Ga3 Sr1 Zn2 in P6/mmm was studied in r²SCAN, where its mean atomic volume equals 20 Å³ per atom.

Within PBEsol, Ga3 In1 Pd4 Sn4 in P-43m is found to have a mean atomic volume of 20 Å³ per atom.

Cd3 Hg2 S5 in R3m (-3% [0001] uniaxial strain) was studied in HSE06, where its mean atomic volume equals 25 Å³ per atom.

Ba2BiSb2 in Immm was studied in r²SCAN, where its mean atomic volume equals 37 Å³ per atom. Experimentally, Ba2BiSb2 (Immm) has a volume of 36.55 Å³/atom (293 K, diffraction).